First-principles data

cubic Li8I7Cl (Fm-3m) | r2SCAN | mean electron effective mass: 0.44 electron masses
rhombohedral K2SrC2O6 (R-3m) | LDA | mean electron effective mass: 0.68 electron masses
rhombohedral ZnCSe3 (R-3c) | r2SCAN (remark: doubtful: the gap is so narrow that the bands may be inverted) | mean electron effective mass: 0.28 electron masses
CdCl2-type CdBr2 (R-3m), uniaxial strain ε = +3% along [11-20] | PBE+D3(BJ) | mean electron effective mass: 0.27 electron masses
rhombohedral Mg2PI (R-3m) | LDA | mean electron effective mass: 0.26 electron masses
cubic ZnO (F-43m), +2% isotropic strain within the (001) plane | r2SCAN | mean electron effective mass: 0.17 electron masses [experiment: unstrained ZnO (hexagonal (C6v), P63mc): electron mass = 0.28 m_e (single crystal)]
cubic BaCl2 (Fm-3m) | LDA | mean electron effective mass: 0.84 electron masses
orthorhombic B3P2N (Imm2) | PBEsol | mean electron effective mass: 0.39 electron masses
MgZnSSe (Pmm2) | PBE | mean electron effective mass: 0.18 electron masses
orthorhombic Cu2SiO3 (Cmc21) | PBE+U | mean electron effective mass: 0.62 electron masses
zinc-blende CdS (F-43m), +2.4% isotropic strain within the (001) plane | PBEsol+D3 | mean electron effective mass: 0.12 electron masses [experiment: unstrained CdS (wurtzite, P63mc): electron mass = 0.205 m_e (single crystal, exciton magneto-absorption)]
AgRhO2 (R-3m) | mBJ | mean electron effective mass: 0.79 electron masses
cubic K4I3Cl (Pm-3m) | PBE+D3(BJ) | mean electron effective mass: 0.36 electron masses
cubic ZnTe, (110) in-plane biaxial strain of -1.5%, no out-of-plane cell relaxation | rSCAN | mean electron effective mass: 0.12 electron masses [experiment: unstrained ZnTe (F-43m): electron mass = 0.13 m_e]
tetragonal AlBN2 (P-4m2), -2% isotropic strain within the (110) plane | PBE | mean electron effective mass: 0.43 electron masses
rhombohedral ScAl2GaN4 (R-3m) | AM05 | mean electron effective mass: 0.45 electron masses
HfPdSi (F-43m) | WC | mean electron effective mass: 0.65 electron masses
InGaAl2N4 (I-4) | r2SCAN | mean electron effective mass: 0.23 electron masses
GaAl3N4 (I-42m) | r2SCAN (remark: doubtful) | mean electron effective mass: 0.38 electron masses
cubic CsAu (Pm-3m), uniaxial strain ∥ [001]: -3.6%, transverse dimensions constant | r2SCAN (remark: doubtful) | mean electron effective mass: 0.23 electron masses
tetragonal Al3As2Sb (I-4m2) | LDA (remark: doubtful) | mean electron effective mass: 0.33 electron masses
zinc-blende AlAs, uniaxial strain ε = +1% along [001] | PBE+D3 (remark: doubtful) | mean electron effective mass: 0.32 electron masses [experiment: unstrained AlAs (zinc blende, F-43m): electron mass = 0.71 m_e (density-of-states)]
BeHgS2 (R3m), +3.6% uniaxial strain along [0001], other dimensions held | LAK | mean electron effective mass: 0.17 electron masses
c-BP, P = 6 GPa | LDA | mean electron effective mass: 0.31 electron masses [experiment: BP (zincblende, F-43m) at ambient pressure: electron mass = 0.67 m_e (300 K)]
NaCl-type BaSe, uniaxial strain ε = -1% along [110] | PBEsol (remark: doubtful) | mean electron effective mass: 0.39 electron masses
tetragonal InGa2AlAs4 (P-4m2) | LDA | mean electron effective mass: 0.03 electron masses
tetragonal InAl2N3 (I-4m2) | LDA | mean electron effective mass: 0.21 electron masses
tetragonal MgHg2Te3 (I-4m2) | PBE+D3 (remark: doubtful: the gap is so narrow that the bands may be inverted) | mean electron effective mass: 0.03 electron masses
cubic Cs3KF4 (Pm-3m) | WC | mean electron effective mass: 0.45 electron masses
rhombohedral perovskite KNbO3 | optB88-vdW | mean electron effective mass: 0.75 electron masses
rock-salt SrS (Fm-3m) | LDA | mean electron effective mass: 0.39 electron masses
trigonal InAlP2 (P3m1), +0.8% isotropic strain within the (0001) plane | PBE+SOC (remark: doubtful) | mean electron effective mass: 0.37 electron masses